The (111) surface plane of fcc palladium (film 11.2 angstroms in thickness) was studied in DFT (PBE), where its computed VBM–CBM gap equals 0.00 eV. When bulk Pd (Fm-3m) is measured, the band gap is 0 eV (a metal, no gap).
Within DFT (PBE), the (100) surface plane of InGa2P2As (Imm2, no. 44) (film 4.0 angstroms in thickness) is found to have a computed VBM–CBM gap of 1.78 eV.
ordered Ga0.5Al0.5Sb (P3m1, no. 156) was studied in revPBE (remark: doubtful: the gap is so narrow that the bands may be crossed or inverted), where its computed VBM–CBM gap equals 0.14 eV.
Within revPBE, the (001) surface of rock-salt LuBi (Fm-3m) (12.4 Å film) is found to have a computed VBM–CBM gap of 0.00 eV. In experiments on bulk LuBi (Fm-3m), the band gap is 0 eV (metallic, no gap).
Within DFT (PBE), cubic RbBH4 (F-43m) is found to have a computed VBM–CBM gap of 6.11 eV.
CsRbCd8As6 (P2/m, no. 10) was studied in DFT (PBEsol), where its computed VBM–CBM gap equals 0.00 eV.
Within PBE+D3(BJ), ZnCdGeSiO6 (R3, no. 146) is found to have a computed VBM–CBM gap of 2.19 eV.
Ba3Sr2Ta2Nb2O15 (P3m1, no. 156) was studied in vdW-DF, where its computed VBM–CBM gap equals 3.20 eV.